Simulation summary

| crystal | space group | case | theory | remark | result | expt. |
|---|---|---|---|---|---|---|
| Zn5STe4 | I-4 | - | PBEsol | - | elastic Debye temperature 242.2 K | - |
| Cd6S4SeTe | P3m1 | - | LC-ωPBE | - | calculated smallest direct gap 5.273 eV | - |
| columbite TiO2 | - | -1.5% (001) biaxial strain, out-of-plane dimension fixed | PBEsol | - | calculated smallest direct gap 2.730 eV | unstrained TiO2 (anatase, I41/amd): smallest direct gap = 3.5 eV |
| CdAlBiSe | R3m | - | PET-OMAD-S (machine-learned potential) | - | elastic constant C44 14.92 GPa; Poisson's ratio (Hill average) 0.329; longitudinal speed of sound in a polycrystal 3.366 km/s; transverse speed of sound in a polycrystal 1.701 km/s; elastic Debye temperature 183.0 K | - |
| rhombohedral As2Te3 | - | - | rVV10 | - | volume 29.5 Å³/atom | As2Te3 (C2/m): volume = 28.35 Å³/atom (300 K, diffraction) |
| Zr2BTe | P63/mmc | - | HSE06 | without LO-TO splitting | top optical phonon 521 cm-1 | - |
| CdZnSSe | Pmm2 | ε_biax = -1.2% in the (001) plane | MACE-MPA-0 (machine-learned potential) | - | volume 24.6 Å³/atom | - |
| Cd3ZnSe3Te | Pm | ε_biax = -1.6% in the (010) plane | optB88-vdW | - | calculated band gap 0.62 eV | - |